DFT results

Compound, Symmetry, Case, Method, Remark, Maximum zone-center phonon frequency (no LO-TO splitting) [1/cm], observed
IrNiSi4, #166, -, MACE-MPA-0 (machine-learned potential), without LO-TO splitting, 339, -
FeNi, Pm-3m, on the lattice of FePd, DFT-PBEsol, without LO-TO splitting, 119, -
ordered Si0.1Ge0.9, #44, -, GFN1-xTB (tight binding), without LO-TO splitting, 308, -
ordered Ga0.25Sc0.75N, #187, -, DFT-PBEsol, without LO-TO splitting, 654, -
AgH4SbO4, P2/m, -, MACE-MPA-0+D3(BJ) (machine-learned potential), without LO-TO splitting, 3668, -
S2Ta, -, two-dimensional (2D) nanosheet, DFT-PBEsol, without LO-TO splitting, 394, -
BiKMg, #129, -, SevenNet-0 (machine-learned potential), without LO-TO splitting, 200, -
ordered In0.25Ga0.75Se, #156, "-1.5% (0001) biaxial strain, out-of-plane dimension fixed", SevenNet-l3i5+D3(BJ) (machine-learned potential), without LO-TO splitting, 287, -
B20 CoSi, -, +1% (001) biaxial strain, GFN1-xTB (tight binding), without LO-TO splitting, 405, "unstrained CoSi (P213): highest zone-centre phonon 420 cm⁻¹ (single crystal, infrared reflectivity)"
Gd2RuMnO6, Fm-3m, -, DFT (LDA), without LO-TO splitting, 829, -
NbO4Y, #115, -, MACE-MPA-0+D3(BJ) (machine-learned potential), without LO-TO splitting, 647, "NbO4Y (M fergusonite (monoclinic), C2/c): highest zone-centre phonon 832 cm⁻¹ (Raman-active modes only, Raman spectroscopy)"
cubic BaO3Zr, #221, under 6 GPa pressure, SevenNet-0 (machine-learned potential), without LO-TO splitting, 519, "BaO3Zr (cubic perovskite, Pm-3m) at ambient pressure: highest zone-centre phonon 516 cm⁻¹ (single crystal, infrared reflectivity with Kramers-Kronig analysis)"
CrN2Ti, #25, at the lattice parameters of TiWN2, SevenNet-l3i5 (machine-learned potential), without LO-TO splitting, 507, -
CRh3Y, #221, uniaxial [111] strain of +3%, PET-OMAD-S (machine-learned potential), without LO-TO splitting, 360, -
Hg2STe, P3m1, -, DFT-PBEsol, without LO-TO splitting, 236, -
Si2GeSn, P3m1, -1.5% uniaxial strain along [1-100], DFT-PBEsol, without LO-TO splitting, 439, -
ordered Sn0.5Ge0.5Te, #123, -, DFT-PBEsol, without LO-TO splitting, 105, -
cubic AlLaO3, -, -, optB86b-vdW, without LO-TO splitting, 671, -
α-Ti, P63/mmc, -, DFT-PBEsol, without LO-TO splitting, 194, -
Ba2O6RuTi, #225, -, MACE-MPA-0 (machine-learned potential), without LO-TO splitting, 691, -
Al7As2P4Sb, #8, -, GFN1-xTB (tight binding), without LO-TO splitting, 435, -
CoF4Pd, #65, -, SevenNet-l3i5 (machine-learned potential), without LO-TO splitting, 462, -
CdHg4S5, Imm2, -, Stillinger-Weber (force field), without LO-TO splitting, 360, -
zinc-blende GaAs, F-43m, -1% uniaxial strain along [001], WC, without LO-TO splitting, 268, unstrained GaAs (F-43m): highest zone-centre phonon 269 cm⁻¹ (far-infrared ellipsometry)